Ag₄In₂SnSb in Pmm2, at 1.5 GPa by DFT-PBEsol → density of states within about 0.2 eV of the Fermi level 0.385 states/eV per atom
ordered Hf₀.₅Ti₀.₅Ge in Pmma, (001) in-plane biaxial strain of +2.4% by DFT-PBEsol → density of states within about 0.2 eV of the Fermi level 0.495 states/eV per atom, mean in-plane stress, positive in tension 4.389 GPa
MgPb in Pmma, -1.5% biaxial strain in the (001) plane by revPBE → mean Fermi velocity 11.46 10⁵ m/s
W₃Se₅S, nanosheet, in-plane strain: +0.5%, biaxial by PET-OMat-S (machine-learned potential) → energy relative to the unstrained cell 0.694 meV/atom, mean in-plane stress, positive in tension 0.702 N/m
wurtzite beryllium telluride in P6₃mc by SevenNet-0 (machine-learned potential) → bulk modulus 56 GPa [experimental value: BeTe (zinc blende (B3), F-43m): bulk modulus 66.8 GPa (powder, 300 K)]
CdZnTe2 in P3m1, +0.75% biaxial strain in the (0001) plane by CHGNet 0.3.0 (machine-learned potential) → lowest optical phonon at the zone centre (negative if imaginary) 17.07 cm⁻¹
TaC (tantalum carbide) in P6₃/mmc by DFT-PBE → density 13.55 g/cm³, mean distance to the nearest neighbour 2.282 Å, lattice constant a 3.134 Å, lattice constant c 5.559 Å, mean distance from the C site to its 6 nearest neighbours 2.282 Å [experimental value: TaC (fcc, Fm-3m): density 14.5 g/cm³]
ordered SnTe₀.₅S₀.₅ in P4/mmm, same cell size and shape as Pb₂TeS by DFT (LDA) (remark: without LO-TO splitting) → highest zone-center phonon 90 cm-1
W6Mn6C in Fd-3m by DFT-PBE → volume 12.7 Å³/atom
YAl₅N₆ in P3̄m1, at 12 GPa by PBE0@PBE → calculated smallest direct gap 3.087 eV
GaAlO₃ in R3m by r2SCAN+D3(BJ) → electron effective mass 0.33 m_e
La₂ScAlSe₆ in P4/mmm by DFT-PBEsol → formation energy -1.33 eV/atom
WMo3S6Se2 in Cm by GFN1-xTB (tight binding) (remark: doubtful: it relaxed to a cell whose proportions differ from the given one's by over 8%) → bulk modulus 54 GPa
Ti₃Co₂Al₂ in C2/m, (001) in-plane biaxial strain of +0.75% by DFT-PBEsol → density of states within about 0.2 eV of the Fermi level 0.897 states/eV per atom, energy relative to the unstrained cell 1.040 meV/atom, mean in-plane stress, positive in tension 1.526 GPa
ordered Zr₂Ta₀.₅Nb₀.₅MoN₄ in Fmm2, (001) in-plane biaxial strain of +1% by DFT-PBEsol → volume 11.0 Å³/atom
HfSTe in R3m by PBE+D3(BJ) → formation energy -1.08 eV/atom
H₄FePtO₄ in P2/m, same cell size and shape as H₄FeNiO₄ by rVV10 (remark: doubtful) → magnetic moment 0.22 μB/atom
rutile (titanium dioxide), (001) in-plane biaxial strain of +1.2% by GW (G0W0@PBEsol) → calculated band gap 3.27 eV [experimental value: unstrained TiO2 (rutile, P42/mnm): band gap 3.0 eV (bulk)]
LuTaO₄ (lutetium tantalate) in P4̄m2 by DFT-PBE → volume 11.5 Å³/atom [experimental value: LuTaO4 (P2/c): volume 11.92 Å³/atom (diffraction)]
GaS (gallium(II) sulfide) in F4̄3m by revTPSS (remark: doubtful: it includes the strain energy of another functional's geometry) → formation energy -0.11 eV/atom [experimental value: GaS (P63/mmc): formation enthalpy -46.4 kcal/mol, or -1.01 eV/atom (298 K, combustion calorimetry)]
ordered GeS₁.₂₅Te₀.₂₅Se₀.₅ in Cm by DFT-r2SCAN → formation energy -0.16 eV/atom
ordered Ba₀.₅Sr₀.₅ZrO₃ in P4/mmm, (001) in-plane biaxial strain of +2% by DFT-PBEsol → mean in-plane stress, positive in tension 6.716 GPa
ordered AlTe₀.₅Se₀.₅ in R3m by optB88-vdW (remark: without LO-TO splitting) → highest zone-center phonon 438 cm-1
TiGe in P63/mmc, started as P63/mmc by DFT-PBEsol → density of states within about 0.2 eV of the Fermi level 0.262 states/eV per atom, mean Fermi velocity 3.352 10⁵ m/s
Si₂CO₆ in C222 by SevenNet-l3i5 (machine-learned potential) → formation energy -2.08 eV/atom
FeCoPdNi in Pmmm by DFT-PBEsol → volume 11.8 Å³/atom
L10 FeNi in P4/mmm by SCAN → magnetic moment 1.74 μB/atom [experimental value: FeNi (alloy, Fm-3m): saturation moment per atom 1.64 μB (magnetic induction)]
MgTe2 in R-3m by DFT-PBEsol (remark: doubtful) → density of states within about 0.2 eV of the Fermi level 0.132 states/eV per atom
TlIn₃SbBi₃ in Amm2, (001) in-plane biaxial strain of +1.5% by DFT-PBE → energy relative to the unstrained cell 2.329 meV/atom, mean in-plane stress, positive in tension 0.709 GPa
CdZrCSe in P3m1, +1% [0001] uniaxial strain by DFT-HSE06 → calculated band gap 1.54 eV
Sn₇SSe₃Te₃ in Cm by vdW-DF-cx (remark: doubtful: it includes the strain energy of another functional's geometry) → formation energy -0.43 eV/atom
Pt₃ZnO₆ in Cmmm by DFT-PBEsol → volume 11.2 Å³/atom